Computed values

Crystal & Space group & Case & Method & Remark & Result & measured \\
\hline
manganese cobalt nickel germanide (Mn4CoNi3Ge4) & #6 & - & r²SCAN & - & shear modulus 54 GPa; Young's modulus 141 GPa & - \\
intermetallic Zr5CuBi3(11-20) surface & #193 & - & r²SCAN & - & work function 3.9 eV & - \\
LiLaNi & Pnma & (010) surface, no spin & r²SCAN & - & surface energy 0.7 J/m² & - \\
BaSr2Y2Cu2PtO10 & #8 & - & r²SCAN+U+rVV10 & - & magnetic moment 0.0 μB per atom & - \\
Th3SiBi2 & #164 & - & PBEsol & - & formation energy -0.6 eV per atom & - \\
spinel magnesium scandium sulfide & - & - & TASK & - & calculated excess of the least direct gap over the band gap in TASK 0.00 eV & - \\
nickel palladium silicide (NiPdSi2) & #26 & - & PBEsol+DMFT at 600 K with a fixed double counting, paramagnetic & - & paramagnet's gap by DMFT 0.0 eV; mass enhancement by DMFT 1.08; electronic heat capacity coefficient γ by DMFT, per formula unit 2.3 mJ/(mol K²); largest instantaneous local moment along one axis by DMFT 0.97 μB; paramagnet's largest lasting local moment along one axis by DMFT 0.01 μB & - \\
intermetallic TiVW2 & #225 & - & r²SCAN & - & formation energy 0.0 eV per atom & - \\
zirconium iridium boride (Zr2Ir6B) & #225 & - & the RPA on formation and cohesion (on r²SCAN's orbitals) & from hcp Zr & formation energy by the RPA -0.85 eV per atom & - \\
copper vanadium fluoride (CuVF6) & #2 & - & spin-polarised G0W0 from HSE06 (with r²SCAN+U's spin-orbit coupling added) & - & splitting of the conduction edge between the spins by G0W0 from HSE06 with spin-orbit coupling 0.60 eV; band gap by G0W0 from HSE06 with spin-orbit coupling 5.25 eV; margin from the conduction edge up to the lowest empty d level by G0W0 from HSE06 with spin-orbit coupling 0.00 eV & - \\
α-strontium disilicide & - & - & r²SCAN & - & formation energy -0.4 eV per atom & SrSi2 (I41/amd): formation enthalpy = -120.9 kJ/mol (298 K, Knudsen effusion mass spectrometry and weight loss) \\
NdRuBr & C2/m & - & vdW-DF-cx & - & volume 27 Å³ per atom & - \\